Simulation summary

- copper phosphide CuP15 [#2]: r2SCAN meta-GGA volume 22.0 Å³/atom
- magnesium molybdenum oxide Mg2MoO4 [#227]: r2SCAN+U volume 11.1 Å³/atom
- Rb3SeS4 [P-4c2]: r2SCAN+rVV10 volume 35.2 Å³/atom
- hafnium ruthenium oxide Hf31RuO64 [#111]: r2SCAN meta-GGA volume 11.0 Å³/atom
- Co3RuPd2 [P21/m]: r2SCAN meta-GGA volume 12.9 Å³/atom
- Pd-Cu compound PdCu3 [#139]: r2SCAN meta-GGA volume 12.4 Å³/atom; vs measured: PdCu3 (P4/mmm): volume 12.50 Å³/atom (diffraction)
- manganese scandium hafnium oxide MnSc14HfO24 [#2]: PBE0 volume 11.9 Å³/atom
- VBO4 [C2221]: r2SCAN meta-GGA volume 13.7 Å³/atom
- strontium niobium oxide SrNb3O6 [#182]: r2SCAN meta-GGA volume 14.1 Å³/atom
- indium monotelluride [#12]: r2SCAN+rVV10 volume 35.5 Å³/atom; vs measured: InTe (Fm-3m): volume 29.22 Å³/atom (diffraction)
- tantalum dioxychloride [#63]: HSE06 hybrid DFT volume 19.7 Å³/atom
- Y3NbO7 [P1]: r2SCAN meta-GGA volume 13.1 Å³/atom
- ScMoSi62 [R3m]: r2SCAN meta-GGA volume 20.0 Å³/atom
- TbPdGa [Pnma]: r2SCAN meta-GGA volume 19.6 Å³/atom
- CdBe3Se4 [P21]: HSEsol volume 19.0 Å³/atom
- La4PdCu2Si3HCl [R3m]: r2SCAN meta-GGA volume 21.2 Å³/atom